Simulation summary

Hf3SiO (Cmcm) by SevenNet-0 (machine-learned potential) => B_0 170 GPa
NiPd5In4 (C2/m) by PET-OMat-S (machine-learned potential) => B_0 96 GPa
Cu3Au-type HfIr3, at p = 2 GPa by GGA-PBEsol => B_0 321 GPa [measured: HfIr3 (Pm-3m) at ambient pressure: bulk modulus = 297.9 GPa (sound velocity)]
AlB2-type BaGa2 by MACE-MPA-0 (machine-learned potential) => B_0 31 GPa
Pt3AgCd2 (P4/mmm) by PET-OMAD-S (machine-learned potential) => B_0 165 GPa
CoTe (cobalt monotelluride) (I4/m) by GGA-PBEsol => B_0 107 GPa
ZnAlPSe (R3m) by r²SCAN => B_0 78 GPa
Li2NaTaSe2S2 (Fmm2) by PET-MAD-S 1.6 (machine-learned potential) => B_0 26 GPa
ZrGeO4 (zirconium orthogermanate) (I-4m2) by GGA-PBEsol => B_0 180 GPa [measured: ZrGeO4 (I41/a): bulk modulus = 238 GPa]
Sr2ZrO2S2 (I4/mmm) by GGA-PBEsol => B_0 90 GPa
TaTi5Co2 (P-4m2) by PET-OMat-S (machine-learned potential) (remark: doubtful: the cell is unstable against strain in DFT) => B_0 142 GPa
LaLuMn2Al6 (Fm-3m) by r²SCAN => B_0 93 GPa
W2CoPt4Cu (P4/mmm) by SevenNet-0 (machine-learned potential) => B_0 261 GPa
Ta3Co2 (I4/mmm) by MACE-MPA-0 (machine-learned potential) => B_0 199 GPa
BaSrPb2Se4 (P2/m) by r²SCAN => B_0 46 GPa
Cs2KMoCl6 (Fm-3m) by GGA-PBEsol => B_0 20 GPa
AlNbO4 (Cmcm), on the lattice of AlVO4 by r²SCAN => B_0 129 GPa
Sc2Si4O11 (P-1) by SevenNet-l3i5+D3(BJ) (machine-learned potential) => B_0 62 GPa
Ca6SO2Br6 (P-31m), keeping the Ca6SO2Cl6 lattice by HSE06+D3(BJ) => B_0 59 GPa
BaNi2Si (P6_3/mmc) by MACE-MPA-0 (machine-learned potential) => B_0 74 GPa
Zn2GeSiAs4 (P1) by PET-OMat-S (machine-learned potential) => B_0 59 GPa
CdHgZn6Te8 (Cm) by Stillinger-Weber (force field) => B_0 50 GPa
Mg2PbCl6 (P-31m) by r²SCAN => B_0 39 GPa
Pt4PdCo7 (P-1) by PET-OMat-S (machine-learned potential) => B_0 159 GPa